First-principles data

NaLiSc2S4 (space group No. 156) was studied in WC, where its theoretical band gap equals 1.39 eV.

Within DFT-LDA, SbTeSe3 (space group P21/m) (at 6 GPa) is found to have a theoretical band gap of 0.00 eV.

Pb2HgS2Te (space group No. 8) was studied in CAM-B3LYP, where its theoretical band gap equals 3.38 eV.

Within DD-r2SCANH+SOC, CuNCO (space group Cmcm) is found to have a theoretical band gap of 3.57 eV.

Within HSE06 hybrid DFT, chalcopyrite ZnSnAs2 (+2.4% axial strain in the [110] direction) is found to have a theoretical band gap of 0.57 eV. As measured, unstrained ZnSnAs2 (I-42d) has a band gap of 0.7 eV (polycrystal, thermal gap from Arrhenius slope of high-temperature conductivity).

Within revPBE0, Hg4SSe2Te (space group No. 121) is found to have a theoretical band gap of 0.28 eV.

CdGa4Sb4S (space group No. 160) (+2.4% strain along the [11-20] axis, no transverse cell relaxation) was studied in HSE06 hybrid DFT, where its theoretical band gap equals 0.60 eV.

Within DFT (PBEsol), Ta2Nb9 (space group No. 12) (+4.5% strain along the [001] axis, no transverse cell relaxation) is found to have a theoretical band gap of 0.00 eV.

Within r2SCAN meta-GGA, Hg4Sn2S3Te3 (space group P3m1) is found to have a theoretical band gap of 0.00 eV.

Within DFT-LDA, BaV5O8 (space group No. 83) (at the lattice parameters of BaNb5O8) is found to have a theoretical band gap of 0.00 eV.

AlSCl (space group R3m) (+0.8% uniaxial strain along [11-20]) was studied in DD-r2SCANH, where its theoretical band gap equals 6.04 eV.

Within HSE06 hybrid DFT, Ba2PbBi2 (space group No. 72) is found to have a theoretical band gap of 0.24 eV.